Calculated properties

NaInW2O8 (P2/c) (P2/c order with 0% unlike pairs) was studied in PBEsol, where its average volume per atom equals 12.4 Å³/atom. As measured, NaInW2O8 (P2/c) has a volume of 12.27 Å³/atom (diffraction).
Within PBE+U, Cr2FeF9 (Cmcm) is found to have an average volume per atom of 15.1 Å³/atom.
Ni ([110] axis strained uniaxially by -2.25%) was studied in PBE, where its average volume per atom equals 10.7 Å³/atom. Experiment gives unstrained Ni (Fm-3m) a volume of 10.94 Å³/atom (293 K, diffraction).
Within SCAN, WGeSi (Cmcm) is found to have an average volume per atom of 14.0 Å³/atom.
Pb2KRbCl6 (P4/mmm) was studied in LDA, where its average volume per atom equals 33.2 Å³/atom.
Within LAK, InScN2 (R-3m) ((0001) plane strained biaxially by +1%) is found to have an average volume per atom of 12.5 Å³/atom.
Within PET-OMat-S (machine-learned potential), Co2Fe5 (Fmmm) ((001) plane strained biaxially by +1.2%) is found to have an average volume per atom of 11.6 Å³/atom.
SbSeS (C2/m) was studied in revPBE+D3(BJ), where its average volume per atom equals 23.5 Å³/atom.
Within PBE, Mo3TaC4 (Pm-3m) is found to have an average volume per atom of 10.7 Å³/atom.
Within r2SCAN, Ag3Au2InSn2 (Pm) is found to have an average volume per atom of 20.7 Å³/atom.
Sn4Se3S (Pm-3m) ((111) plane strained biaxially by +2.4%) was studied in PBE, where its average volume per atom equals 27.7 Å³/atom.
Sn3SeTe2 (P-3m1) was studied in PET-OMAD-S (machine-learned potential), where its average volume per atom equals 29.3 Å³/atom.